DFT results

At the EAM (force field) level, eta2-AlCu (under biaxial strain of -2.4% in the (100) plane) shows a volume of 13.2 Å³ per atom. Experimentally, unstrained AlCu (C2/m) has a volume of 14.03 Å³/atom (diffraction).
According to LDA, S2 Se1 Sn2 Te1 in P3m1 (under biaxial strain of -2% in the (0001) plane) has a volume of 24.3 Å³ per atom.